First-principles data

hybrid DFT (HSE06) gives SnGaAu2Ba2 (space group #14) (2/2 SL) a DOS within ~0.4 eV of EF of 0.503 states/eV per atom. DFT (LDA) gives MnCaSbH (space group #129) (remark: not the ground state) a magnetic moment per atom of 0.5 μB per atom. vdW-DF3-opt1 gives InSe (space group #58) (remark: doubtful: it relaxed to a cell whose proportions differ from the given one's by over 8%) a volume of 26 Å3/atom. optPBE-vdW gives Ni4ZrHfSi4 (space group #67) (2/2 SL) a computed Eg of 0.0 eV. DFT (PBEsol) predicts that Ni2PtMn (space group #119) (remark: not the ground state) has an E_f of -0.2 eV per atom. r2SCAN+rVV10 gives orthorhombic TiNiSi (space group Pnma) an E_f of -0.9 eV per atom. DFT (PBEsol) gives MnLi2Br2Cl2 (space group #65) (1/1 SL) a ρ of 3.368 g cm⁻³, an avg. NN distance rNN of 2.561 Å, an a-axis lattice constant of 7.787 Å, a lattice constant b of 10.13 Å, a c lattice constant of 3.744 Å and an average distance d_avg from Br to the 4 nearest atoms of 2.682 Å. DFT (LDA) predicts that PdV2 (space group #129) has a DOS within ~0.4 eV of EF of 0.976 states/eV per atom. MS0 predicts that SnMg2GeO6 (space group #12) (1/1 SL) has a volume of 10 Å3/atom. DFT (r2SCAN) gives chalcopyrite CuBSe2 an E_f of -0.2 eV per atom. DFT (PBEsol) gives SnSiO4 (space group #119) an elastic stiffness constant C44 of 68.07 GPa, a highest Γ-point phonon frequency of the simulation cell of 847.4 1/cm, a νH of 0.332, a longitudinal acoustic velocity (polycrystalline average) of 7.355 km s⁻¹, a transverse elastic wave velocity in the polycrystal of 3.689 km s⁻¹ and a ΘD (elastic) of 550.9 K. DFT (r2SCAN) gives SnAlPd2 (space group #14) (2/2 SL) a DOS within ~0.4 eV of EF of 0.270 states/eV per atom. SG4 gives Zn2Ir2VTiMg2 (space group #31) (2/2 SL) a DOS within ~0.4 eV of EF of 0.607 states/eV per atom. hybrid DFT (HSE06) gives LaRuGe (space group P4/nmm) a computed Eg of 0.0 eV. Measurements on ZnAs2 (P21/c) find a volume of 23.29 Å³/atom (diffraction). PET-MAD-S 1.6+D3(BJ) (machine-learned potential) gives ZnAs2 (space group #98) a volume of 21 Å3/atom. DFT (r2SCAN) gives Mo2B3 (space group #63) a DOS within ~0.4 eV of EF of 0.398 states/eV per atom. hybrid DFT (HSE06) predicts that CuCeOS (space group #129) has a magnetic moment per atom of 0.2 μB per atom. HISS gives Ga2ZnIr2Co2Fe (space group #99) (1/1 SL) a DOS within ~0.4 eV of EF of 0.296 states/eV per atom, a DOS spin polarization near EF of -26.75 % and a largest atomic spin magnetic moment of 3.453 μB. r2SCAN+SOC predicts that HgAgHf4N2 (space group #187) (1/1 SL) has an E_f of -1.0 eV per atom. MS-PBEl predicts that Hf2Zr2CuZnGa2 (space group R3m) (4 + 4 superlattice) has a DOS within ~0.4 eV of EF of 0.641 states/eV per atom. BLYP predicts that CdMgMo6 (space group #200) (1/1 SL) (remark: doubtful: it includes the strain energy of another functional's geometry) has an E_f of 0.3 eV per atom. hybrid DFT (HSE06) gives BiK2SbS2Te2 (space group #6) (1/1 SL) a computed Eg of 1.4 eV. MS-PBEl predicts that MoTaC2 (space group #187) (4/4 SL) has a DOS within ~0.4 eV of EF of 0.483 states/eV per atom. DFT (r2SCAN) predicts that VNbIn2O8 (space group #12) (2/2 SL) has an electron effective mass of 2.92 m₀.